DFT results

r2SCAN meta-GGA run on TiK2Si3O9 (R3) finished: mean atomic volume = 14.4 Å3/atom; vs experiment: volume = 14.32 Å³/atom (diffraction)
r2SCAN meta-GGA run on Ti2Al2BaO8 (P-3) finished: mean atomic volume = 16.4 Å3/atom